Simulation summary

## technetium tetrafluoride (I4/mmm), temperature: 300
r²SCAN+rVV10 results
four-phonon scattering fraction for heat-carrying modes at room temperature from the Boltzmann transport equation with r2SCAN: 14.0 %
phonon MFP at 50% of cumulative κ$_L$ at room temperature from the Boltzmann transport equation with r2SCAN: 12.3 nm

## YBi7Au8O24 (Pm), start: r²SCAN
GW (G₀W₀@r²SCAN) results
theoretical band-gap energy: 2.21 eV

## InGeS (P3m1)
r²SCAN+rVV10 results
shear modulus μ: 17 GPa
elastic modulus: 43 GPa

## Fe-Co-Ni compound Fe$_2$CoNi (Fm$\bar{3}$m)
r²SCAN results
volume per atom: 11.5 Å^3/atom

## Fe-Ni compound FeNi$_2$ (Immm)
r²SCAN results
crystal density: 8.76 g/cm³
decomposition energy ΔE$_d$ (compound minus competing phases): 37 meV atom⁻¹
E$_{coh}$: 4.74 eV atom⁻¹
DOS at the Fermi level: 0.63 per eV per atom
measured: FeNi2 (awaruite, Pm-3m): density 8.1 g/cm³ (natural mineral, specific gravity, minor Co, S and SiO2)

## beta-barium orthotitanate (0 1 0) surface
r²SCAN results
ionization potential (IP): 4.54 eV

## CdI2-type germanium ditelluride
r²SCAN+D4 results
light transmittance τ$_v$ of a layer of thickness 10 nm under daylight illumination: 35 %
width of the photon-energy range with indefinite permittivity: 0.00 eV
C*$_{ab}$: 3
color coordinate L*: 72
a* value: -2
CIE b*: 3

## molybdenum(III) oxide (P$\bar{3}$1c)
r²SCAN+U results
crystal density: 6.70 g/cm³
decomposition energy ΔE$_d$ (compound minus competing phases): 51 meV atom⁻¹

## strontium silver oxide Sr$_2$AgO$_3$ (Immm)
r²SCAN results
crystal density: 5.85 g/cm³
decomposition energy ΔE$_d$ (compound minus competing phases): -10 meV atom⁻¹
E$_{coh}$: 4.61 eV atom⁻¹
DOS at the Fermi level: 0.10 per eV per atom

## PbCuOSe (P4/nmm)
r²SCAN results
volume per atom: 19.8 Å^3/atom

## ordered RuIn$_{0.5}$Ga$_2$Al$_{0.5}$ (Pnnm)
r²SCAN results
crystal density: 7.12 g/cm³
decomposition energy ΔE$_d$ (compound minus competing phases): 79 meV atom⁻¹
E$_{coh}$: 4.09 eV atom⁻¹

## copper aluminum titanium sulfide Cu$_5$Al$_9$TiS$_{20}$ (C2/m)
r²SCAN results
formation energy per atom: -1.00 eV atom⁻¹

## Bi$_2$HfO$_4$Se (P2$_1$/c)
HSE06 results
theoretical E$_g$^dir: 2.31 eV

## GaZr2NbO8 (I-42m), (001) surface
r²SCAN results
surface energy σ: 1.08 J m-2

## zinc-blende scandium nitride
r²SCAN results
volume per atom: 14.4 Å^3/atom
measured: ScN (Fm-3m): volume 10.94 Å³/atom (diffraction)

## Sc3TaC3O (R3m)
Meep, on r²SCAN results
wire-grid polarizer extinction ratio at 248 nm: 40.0 dB
pass-axis transmittance of the wire grid at 248 nm: 43 %